{"formula": "TaNbW2Si8", "sg": "Cmm2", "case": "(010) surface, 8.0 Å film", "xc": "GGA-PBEsol", "theoretical E_gap [eV]": 0.00}
{"formula": "(101̄0)-oriented wurtzite zinc telluride surface", "sg": "P6₃mc", "case": "3.8 Å thick", "xc": "HSE06@PBE", "theoretical E_gap [eV]": 2.95, "expt.": "ZnTe (P63mc): band gap = 2.3 eV (nanostructure, micro-photoluminescence of single nanowires at room temperature)"}
{"formula": "(110)-oriented MgZn₄O₅ surface", "sg": "I4/mmm", "case": "4.3 Å thick", "xc": "B3LYP", "theoretical E_gap [eV]": 2.92, "expt.": "Mg0.2Zn0.8O (wurtzite, P63mc): band gap = 3.58 eV (film, 300 K, UV-Vis transmittance and reflectance)"}
{"formula": "BiSb₃Te₆", "sg": "Pm", "case": "2D sheet, 1-layer-thick film", "xc": "HSE", "theoretical E_gap [eV]": 1.13, "expt.": "bulk BiSb3Te6 (alloy, R-3m): band gap = 0.17 eV (FTIR absorption edge)"}
{"formula": "YNbSe₄", "sg": "P2/m", "xc": "DFT-LDA", "theoretical E_gap [eV]": 0.00}
{"formula": "Ti3F6Br2Cl4", "sg": "C2/m", "xc": "r²SCAN+D3(BJ)-ATM", "theoretical E_gap [eV]": 1.18}
{"formula": "SrMgO₄", "sg": "P2₁/c", "xc": "GGA-PBEsol", "theoretical E_gap [eV]": 2.70}
{"formula": "boron nitride", "sg": "P6̄m2", "case": "2D sheet, 3L", "xc": "PBE0@PBE", "theoretical E_gap [eV]": 6.44, "expt.": "BN (P-6m2): optical gap = 5.83 eV (film, 1 layer, UV-vis absorption)"}
{"formula": "SnBi", "case": "(001) film, about 10 Å thick, with Ga for the outermost Sn", "xc": "PBE+D3(BJ)", "theoretical E_gap [eV]": 0.00}
{"formula": "SnGeSi₄", "sg": "Imm2", "xc": "HSE06@PBE", "theoretical E_gap [eV]": 0.91}
{"formula": "SnCuO₂", "sg": "P4mm", "case": "2D sheet, 3L", "xc": "PBE+D3(BJ)+U", "theoretical E_gap [eV]": 0.00}
{"formula": "(001)-oriented Cu₂As surface", "sg": "P4/nmm", "case": "17.8 Å thick", "xc": "PBE+D3(BJ)", "theoretical E_gap [eV]": 0.00}
{"formula": "InAlN₂", "sg": "P3m1", "xc": "B3LYP", "theoretical E_gap [eV]": 2.57, "expt.": "Al0.5In0.5N (alloy, wurtzite, P63mc): optical gap = 2.56 eV (film, sputtered on sapphire, degenerate n-type 10^20-10^21 cm-3, Burstein-Moss shifted)"}
{"formula": "(100)-oriented In₃NAs₂ surface", "sg": "I4̄m2", "case": "6.1 Å thick", "xc": "GGA-PBEsol", "theoretical E_gap [eV]": 0.00}
{"formula": "ScInO3", "sg": "R3c", "case": "(11-20) surface, 8.0 Å film", "xc": "DFT-LDA", "theoretical E_gap [eV]": 2.31}
{"formula": "(101̄0)-oriented 2H-silicon carbide surface", "case": "H-passivated thin film, t = 13.3 Å", "xc": "GLLB-SC", "theoretical E_gap [eV]": 4.23, "expt.": "bulk SiC (2H, P63mc): band gap = 3.2 eV"}
{"formula": "Sn₄S₅Se₃", "sg": "Pm", "xc": "PBE+D3(BJ)", "theoretical E_gap [eV]": 0.82, "expt.": "SnS1.25Se0.75 (alloy, P-3m1): optical gap = 1.71 eV (300 K, piezoreflectance)"}
{"formula": "hexagonal tungsten(VI) oxide", "sg": "P6/mmm", "xc": "PBE0@PBE", "theoretical E_gap [eV]": 2.83, "expt.": "WO3 (hexagonal, P6/mmm): band gap = 2.74 eV (nanostructure, UV-vis diffuse reflectance)"}
{"formula": "alpha-tungsten disilicide", "xc": "PW91", "theoretical E_gap [eV]": 0.00, "expt.": "WSi2 (hexagonal, P6222): band gap = 0.4 eV (film, from temperature dependence of resistivity, resistivity versus temperature)"}
{"formula": "(110)-oriented rock-salt hafnium monocarbide surface", "sg": "Fm3̄m", "case": "9.9 Å thick", "xc": "GGA-PBE", "theoretical E_gap [eV]": 0.00}
{"formula": "(110)-oriented zinc-blende ZnS surface", "sg": "F4̄3m", "case": "9.5 Å thick", "xc": "HSE06+D3(BJ)", "theoretical E_gap [eV]": 3.66, "expt.": "bulk ZnS (cubic, F-43m): band gap = 3.8 eV (single crystal)"}
{"formula": "(100)-oriented barium monosilicide surface", "sg": "Cmcm", "case": "4.9 Å thick", "xc": "GGA-PBEsol", "theoretical E_gap [eV]": 0.00}
{"formula": "rock-salt barium sulphide", "sg": "Fm3̄m", "xc": "HSE", "theoretical E_gap [eV]": 3.00, "expt.": "band gap = 4.0 eV"}
{"formula": "3R-molybdenum diselenide", "xc": "GW (G0W0@PBE)", "theoretical E_gap [eV]": 1.09, "expt.": "MoSe2 (R3m): optical gap = 1.54 eV (nanostructure, 1 layer, photoluminescence)"}
{"formula": "(001)-oriented hafnia surface", "sg": "Pbca", "case": "5.1 Å thick", "xc": "PBE0@PBE", "theoretical E_gap [eV]": 5.71, "expt.": "bulk HfO2 (phase not stated): band gap = 5.8 eV (approximate)"}
{"formula": "(001)-oriented SrMgO₂ surface", "sg": "Pnma", "case": "16.3 Å thick", "xc": "GGA-PBEsol", "theoretical E_gap [eV]": 2.86}
{"formula": "WMoS4", "sg": "Pmmn", "case": "sheet, 1 layer", "xc": "HSE06@PBE", "theoretical E_gap [eV]": 2.37, "expt.": "WMoS4 (alloy, P63/mmc): band gap = 2.2 eV (1 layer, 300 K, scanning tunnelling spectroscopy)"}
{"formula": "hawleyite (cadmium sulphide)", "xc": "DFT-LDA", "theoretical E_gap [eV]": 0.74, "expt.": "band gap = 2.5 eV (cubic, direct)"}
{"formula": "cadmium(II) chloride", "sg": "R3̄m", "xc": "PBEsol+D3(BJ)", "theoretical E_gap [eV]": 3.51, "expt.": "band gap = 6.4 eV (single crystal, near-normal-incidence reflectance)"}
{"formula": "(112̄0)-oriented HfSiC₂ surface", "sg": "P3m1", "case": "8.3 Å thick", "xc": "HSE03", "theoretical E_gap [eV]": 1.17}
{"formula": "ZnAl₂P₂I₂", "sg": "Fmm2", "case": "2D sheet, 2L", "xc": "PBE+D3(BJ)", "theoretical E_gap [eV]": 1.04}
{"formula": "HZO", "sg": "Pc", "xc": "HSE", "theoretical E_gap [eV]": 5.70}